DFT results

compound; symmetry; system; theory; calculated band gap E_g [eV]; experimental value
Ba₂ZnO₃; Immm; +2% uniaxial strain parallel to [100]; MGGAC; 1.18; -
Au₄Ag₃CdIn; P1̄; P1̄-type order, 100% pairs of dissimilar atoms; HSEsol; 0.00; -
MnCo₄Al₂In; Pmmm; -; PBEsol+SOC; 0.00; -
Mg₄Sn₃GeAs₈; P1; +1% uniaxial strain parallel to [001]; GLLB-SC; 1.47; -
Ga₄AlP₅; R3m; -; DFT-HSE06; 2.26; -
Hf₃IrPdIn₃; P6̄; -; HSE03; 0.00; -
Ru2CoNi2Al3; R3m; +2% uniaxial strain along [1-100]; DFT-PBEsol; 0.00; -
HfZrPt₂Pd₄; P4/mmm; -; DFT-HSE06; 0.00; -
CsScCdCl₆; P312; -; r2SCAN0; 6.31; -
SrWF6; C2/m; -; DFT-PBEsol; 0.00; -
arsenic; R3̄m; -; HSE06+D3(BJ); 0.00; As (Cmce): band gap 0.29 eV (quoted from a scanning tunnelling study)
Y4CPb2; I4/mmm; -; DFT-HSE06; 0.00; -